DFT results

inverse Heusler Mn2CoSi | r2SCAN+rVV10 | formation energy: -0.34 eV per atom
Cs4BiCl (space group I4_1/a) | PBE | formation energy: -0.86 eV per atom
AgAsO3 (space group R-3) | r2SCANh | formation energy: -1.00 eV per atom
tetradymite Bi2Te2S | r2SCAN+D4 | formation energy: -0.34 eV per atom
Sr2Ta2O7 (space group Cmc2_1) | PBEsol | formation energy: -3.13 eV per atom
EuYB2O6 (space group Fm-3m) | r²SCAN | formation energy: -2.30 eV per atom
ScTiN2 (space group Fd-3m) | r²SCAN | formation energy: -2.07 eV per atom
AcAuN (space group C2/m) | r2SCAN+rVV10 | formation energy: -0.82 eV per atom
La9Mn2I8 (space group P-3m1) | r²SCAN | formation energy: -1.06 eV per atom
BaWON2 (space group P3m1) | r²SCAN | formation energy: -1.51 eV per atom
GdZnON (space group R-3m) | r2SCAN+rVV10 | formation energy: -1.88 eV per atom
1T'-MoTe2 | r2SCAN+rVV10 | formation energy: -0.29 eV per atom [experiment: formation enthalpy = -84 kJ/mol (powder, 298.15 K, quoted from O'Hare and Hope)]
Co3FeSe8 (space group P2/m) | r2SCAN+rVV10 | formation energy: -0.35 eV per atom
LuPtGa (space group P-62m) | r²SCAN | formation energy: -1.17 eV per atom
CdMoTeO6 (space group P-421m) | r2SCAN+rVV10 | formation energy: -1.68 eV per atom
Tl2NiMn2O6 (space group R-3) | r2SCAN+rVV10 | formation energy: -1.58 eV per atom
SrPt4B4 (space group I4/m) | r²SCAN | formation energy: -0.47 eV per atom
Sr3Tm4O9 (space group R3) | r²SCAN | formation energy: -3.58 eV per atom
Li2NH (space group Pnma) | PBE | formation energy: -0.50 eV per atom [experiment: Li2NH (cubic): formation enthalpy = -221 kJ/mol (298 K)]
ZrIBr (space group R3m) | r2SCAN+rVV10 | formation energy: -1.24 eV per atom
NbRuGe (space group Ima2) | r²SCAN | formation energy: -0.47 eV per atom
BiBr (space group C2/m) | vdW-DF-cx | formation energy: -0.45 eV per atom
SrZrSiO5 (space group C2/c) | r²SCAN | formation energy: -3.43 eV per atom
KBiP2S6 (space group Pc) | r2SCAN+rVV10 | formation energy: -0.62 eV per atom
ZnBe4O5 (space group I-4) | r²SCAN | formation energy: -2.65 eV per atom
Tl3Au4Te3 (space group P-1) | PBEsol | formation energy: -0.12 eV per atom
Li4HgP2 (space group R-3m) | r²SCAN | formation energy: -0.62 eV per atom
Th2AsCl2 (space group R-3m) | PBE | formation energy: -1.66 eV per atom
NaLiOs2O6 (space group P-62c) | r²SCAN | formation energy: -1.44 eV per atom
Cs2RuCl6 (space group I4/mmm) | r2SCAN+rVV10 | formation energy: -1.62 eV per atom
Cs2HgSnTe4 (space group I-42m) | r²SCAN | formation energy: -0.73 eV per atom
Mn2SnS4 (space group I-42m) | PBEsol | formation energy: -0.42 eV per atom